First-principles data

Calculations on rhombohedral KBO2 [R-3c] with PET-OMat (a learned potential that was trained on PBE), at its own relaxed structure and not DFT's yield an enthalpy of formation of -2.30 eV atom⁻¹. Measurements on it find a formation enthalpy of -981.6 kJ/mol (298.15 K).

Calculations on tetrahedrite Cu12Sb4S13 with r2SCAN+D4 yield a net magnetization of 0.07 Bohr magnetons per atom.

Calculations on orthorhombic Cs2Ba3P4O14 [P2_12_12_1] with HSE06+D3 yield an enthalpy of formation of -2.82 eV atom⁻¹.

With PET-OMATPES (a learned potential that was trained on r2SCAN), at its own relaxed structure and not DFT's, we obtain for rutile OsO2 an enthalpy of formation of -0.98 eV atom⁻¹. As measured, it has a formation enthalpy of -70.4 kcal/mol (298 K).

Calculations on tetragonal VEuO4 [I4_1/amd] with BEEF-vdW yield a V/N of 14.8 Å^3/atom.

Calculations on chalcopyrite GaAgTe2 (on the r2SCAN+rVV10 structure) with r2SCAN+rVV10 with independent particles and HSE06's gap yield a high-frequency dielectric constant ε∞ of 9.23. When GaAgTe2 (I-42d) is measured, the electronic permittivity is 11.86 (in the basal plane, 300 K).

With PBE+D3, we obtain for spinel ZnCr2S4 [Fd-3m] (remark: D3 may have made this false; in its own antiferromagnetic order) a net magnetization of 0.00 Bohr magnetons per atom. In the lab, it shows a saturation moment per atom of 0.8571 μB (single crystal, in a saturating field, 1.5 K, pulsed-field magnetisation).

Calculations on monoclinic VAlTe2O8 [P2_1/c] (on the r2SCAN+rVV10 structure) with DD-RSH-CAM with spin-orbit coupling yield a calculated minimum direct band gap of 5.10 eV. When it is measured, the band gap is 2.9 eV (UV-vis diffuse reflectance).

With B3LYP, we obtain for cubic Cr2FeO4 [Fd-3m] a calculated energy band gap of 3.14 eV. Experimentally, Cr2FeO4 (Fddd) has a band gap of 2.5 eV (single crystal, 10 K, optical conductivity onset from reflectivity).

Calculations on orthorhombic CdCs2Ge3S8 [P2_12_12_1] with r2SCAN-L yield a V/N of 29.5 Å^3/atom. When it is measured, the volume is 28.32 Å³/atom (293 K, diffraction).

Calculations on Cr2GeC MAX phase with r2SCAN, at 300 K with vibrations yield a V/N of 12.1 Å^3/atom.

Calculations on hexagonal HoB2 [P6/mmm] with vdW-DF3-opt2 yield a V/N of 11.8 Å^3/atom. When it is measured, the volume is 11.85 Å³/atom (diffraction).

With PBE+U, we obtain for cubic Cr2HgSe4 [Fd-3m] a length of lattice vector a of 10.983 Å. In experiments on it, a = 10.753 Å (cubic).

Calculations on cubic HgTe [F-43m] with HSE06+D3 yield a zone-center transverse-optic mode frequency ωTO of 117 cm^-1. In the lab, HgTe (F-43m) shows a zone-centre TO phonon of 14.63 meV (zinc blende, 290 K, neutron scattering).

With r2SCAN+D3, we obtain for Ba2B10O17 [P-1] a calculated minimum direct band gap of 6.63 eV.

Calculations on fcc Ca with r2SCAN, Reuss's bound at 300 K yield a bulk modulus B0 of 17 GPa. Experimentally, it has a bulk modulus of 17.2 GPa (fcc, 298 K, annealed).

Calculations on monoclinic In2Li2SiS6 [Cc] with r2SCAN+rVV10 yield a length of lattice vector a of 12.096 Å, a cell parameter along the b axis of 6.995 Å, a lattice parameter c of 12.076 Å and a β angle of 110.23 °. In the lab, it shows a = 12.074, b = 7.022, c = 12.08 Å (single crystal, 296 K, single-crystal diffraction, on the paper's own axes).

Calculations on hexagonal Ni2P with r2SCAN+D3 yield a length of lattice vector a of 5.782 Å and a lattice parameter c of 3.327 Å. Experiment gives Ni2P (P-62m) a = 5.86, c = 3.37 Å (C22 type).

Calculations on tetragonal Pb2CsBr5 with revTPSS yield an enthalpy of formation of -1.22 eV atom⁻¹.

Calculations on BaSm2ZnO5 [Pnma] with r2SCAN+D3 yield a high-frequency dielectric constant ε∞ of 4.32.

Calculations on CaMgSi [Pnma] with DFT (r2SCAN) yield an enthalpy of formation of -0.50 eV atom⁻¹.

With DFT (PBEsol), we obtain for rock-salt RbBr a V/N of 40.1 Å^3/atom. Experiment gives it a volume of 40.65 Å³/atom (diffraction).

With r2SCAN+D4, we obtain for Mn3Al2Si3O12 [Ia-3d] a single-crystal elastic constant C33 of 314 GPa, a single-crystal elastic constant C44 of 93.1 GPa and a single-crystal elastic constant C66 of 93.1 GPa. In the lab, Mn3Al2Si3O12 (Ia-3d) shows a C44 of 95 GPa (295 K, Brillouin scattering).

With DFT-LDA, we obtain for perovskite FeErO3 an enthalpy of formation of -2.79 eV atom⁻¹. In the lab, it shows a formation enthalpy of -1400 kJ/mol (298.15 K, solid-state electrochemical cells and DSC).